First-principles data

We ran rVV10 on C16H24Cl2N2O4 (P-1) (+2% biaxial strain in the (001) plane, other dimensions held) and found that its calculated band gap is 1.6 eV.

We ran HSE06 on Mn3Al2B2 (Cmmm, No. 65) (spin-paired calculation) and found that its calculated band gap is 0.0 eV.

When Rh2Cu3 (R-3m, No. 166) is calculated with PBEsol+SOC, the calculated band gap is 0.0 eV.

We ran HSE06 on Co3RuAg6Cu6 (Pm, No. 6) (under uniaxial strain of +1% in the [100] direction) and found that its calculated band gap is 0.0 eV.

When ordered AlP0.25As0.75 (Amm2, No. 38) is calculated with HSE06, the calculated band gap is 2.1 eV.

When Sc2Te2Se (Immm) is calculated with HSE06 (remark: doubtful), the calculated band gap is 0.3 eV.

When Ba3Ag2Sb4 (C2/m, No. 12) is calculated with HSE06, the calculated band gap is 0.0 eV.

When cubic K2TeCl6 (Fm-3m, No. 225) (fixed Rb2TeCl6 cell) is calculated with HSE06@PBE, the calculated band gap is 3.3 eV.

We ran r2SCAN on MoNi5Al4 (P4/mmm) (+1.5% biaxial strain in the (001) plane) and found that its calculated band gap is 0.0 eV.

When ordered Hg0.5Mg0.25Zn0.25Se (Aem2, No. 39) is calculated with HSE06, the calculated band gap is 1.2 eV.

We ran PBEsol+DMFT on TiNbAl6 (Cmme, No. 67) (external pressure of 8 GPa) and found that its calculated band gap is 0.0 eV.

We ran r2SCAN on CdGeP2 (Cm, No. 8) and found that its calculated band gap is 0.0 eV. Experimentally, CdGeP2 (I-42d) has a band gap of 1.72 eV.